Simulation summary

VFe (space group Pm-3m) by r2SCAN → magnetic moment 0.4 μB/atom [lab value: saturation moment per atom 0.41 μB (saturation magnetisation)]
Pt₃Dy₂Si₅ (space group Ibam, no. 72) by r2SCAN (remark: 4f moments left out) → magnetic moment 0.0 μB/atom
In₂Eu (space group P6₃/mmc, no. 194) by r2SCAN → magnetic moment 2.3 μB/atom
Cu₃SbS₃ (space group P2₁2₁2₁, no. 19) by r²SCAN+rVV10 → magnetic moment 0.0 μB/atom